First-principles data

- anatase-type ZrO2, -0.75% uniaxial strain along [001]: GLLB-SC calculated smallest direct gap 7.263 eV; vs expt.: unstrained ZrO2 (monoclinic, P21/c): smallest direct gap = 5.3 eV (electron energy loss spectroscopy)
- trigonal Zn2SeTe (P3m1), +4.5% shear strain between [1-100] and [0001]: DFT-PBEsol calculated smallest direct gap 0.449 eV; vs expt.: unstrained ZnSe0.5Te0.5 (alloy, F-43m): band gap = 2.12 eV